Calculated properties

MnFeCo3Ni3 (R-3m), -0.8% biaxial strain in the (0001) plane
functional: SevenNet-0 (machine-learned potential)
volume per atom: 11 Å3/atom

Fe3Pt2Ni3 (Pmmm)
functional: DFT-PBE
volume per atom: 13 Å3/atom

Sm3Co3Ga (Cmcm)
functional: DFT-PBE
volume per atom: 20 Å3/atom

MoAlB MAB phase, P = 5 GPa
functional: SevenNet-l3i5 (machine-learned potential)
volume per atom: 11 Å3/atom
observed: MoAlB (Cmcm) at ambient pressure: volume 11.61 Å³/atom (diffraction)